First-principles data

According to DFT (PBE), rhombohedral PtCaO2 (No. 166) (remark: doubtful: it includes the strain energy of another functional's geometry) has an energy of formation of -1.43 eV per atom.
According to DFT (PBEsol), trigonal AgNiSn2 (No. 164) has an energy of formation of -0.16 eV per atom.
At the rev-vdW-DF2 level, defect chalcopyrite ZnIn2Se4 shows an energy of formation of -0.56 eV per atom.
At the DFT (PBEsol) level, tetragonal TiSiC2 (No. 115) shows an energy of formation of -0.11 eV per atom.
According to DFT (PBEsol), tetragonal TiTaW2 (No. 99) has an energy of formation of -0.02 eV per atom.
At the DFT (PBEsol) level, HfMoTi2N4 (P4mm) shows an energy of formation of -1.48 eV per atom.
According to PET-MAD-S 1.6 (machine-learned potential), cubic ScAgSn (No. 216) has an energy of formation of -0.47 eV per atom.
At the DFT (LDA) level, cubic BH3 (No. 221) shows an energy of formation of 0.25 eV per atom.
According to DFT (r2SCAN), tetragonal LiLuO2 (No. 141) has an energy of formation of -3.22 eV per atom.
At the DFT (PBEsol) level, CuInTe2 (I-42d) shows an energy of formation of -0.22 eV per atom. In experiments on it, the formation enthalpy is -107.1 kJ/mol.
At the AM05 level, RbNa2 (P-3m1) (remark: doubtful: it includes the strain energy of another functional's geometry) shows an energy of formation of 0.06 eV per atom.
At the DFT (r2SCAN) level, rhombohedral AlZrCN (No. 160) shows an energy of formation of -0.93 eV per atom.
According to DFT (r2SCAN), rhombohedral TaSiC2 (No. 160) has an energy of formation of -0.02 eV per atom.
At the SevenNet-l3i5 (machine-learned potential) level, hexagonal BP (No. 194) (remark: doubtful: it relaxed to a cell whose proportions differ from the given one's by over 8%) shows an energy of formation of 0.76 eV per atom. Measurements on BP (F-43m) find a formation enthalpy of -115 kJ/mol, or -0.598 eV per atom (give or take 0.024, from β-rhombohedral boron and white phosphorus, at 298 K, by fluorine combustion calorimetry).
According to DFT (PBEsol), B2AlP2Sb (I-4m2) has an energy of formation of -0.01 eV per atom.
According to SCAN, InBNP (R3m) has an energy of formation of -0.28 eV per atom.
At the PET-OMAD-S (machine-learned potential) level, Hf2ZrC2N (I4mm) shows an energy of formation of -1.36 eV per atom.
According to DFT (PBEsol), orthorhombic TiTaAl2 (No. 47) has an energy of formation of -0.33 eV per atom.
According to DFT (PBE), TiWN2 (P-6m2) has an energy of formation of -0.99 eV per atom.
At the PET-OMAD-S (machine-learned potential) level, hexagonal TiNb2N3 (No. 187) shows an energy of formation of -1.46 eV per atom.
According to DFT (PBEsol), Ti2CSn MAX phase has an energy of formation of -0.83 eV per atom.
At the DFT (PBEsol) level, hexagonal TiMo2CN2 (No. 187) shows an energy of formation of -0.91 eV per atom.
At the DFT (LDA) level, hexagonal ordered Hf0.5Zr0.5C (No. 187) (remark: doubtful: it includes the strain energy of another functional's geometry) shows an energy of formation of -0.64 eV per atom.
According to PET-OMat-S+D3(BJ) (machine-learned potential), YInN2 (P-4m2) has an energy of formation of -0.81 eV per atom.
At the DFT (PBE) level, MoSiC2 (P63mc) (remark: doubtful: it includes the strain energy of another functional's geometry) shows an energy of formation of 0.26 eV per atom.
At the AM05 level, tetragonal ScIrSi3 (No. 107) shows an energy of formation of -0.70 eV per atom.
According to PET-OMAD-S (machine-learned potential), rhombohedral Ba2PI (No. 166) has an energy of formation of -1.48 eV per atom.
According to DFT (PBEsol), trigonal Co2IrAl3 (No. 164) has an energy of formation of -0.73 eV per atom.
At the DFT (PBEsol) level, rhombohedral GaBP2 (No. 160) shows an energy of formation of -0.16 eV per atom.
According to DFT (PBEsol), tetragonal ordered Hf0.25Ti0.75H2 (No. 139) has an energy of formation of -0.60 eV per atom.
According to DFT (PBEsol), tetragonal ScMg4 (No. 87) has an energy of formation of 0.03 eV per atom.
According to PET-OMAD-S (machine-learned potential), IrAgCu2 (P3m1) has an energy of formation of 0.17 eV per atom.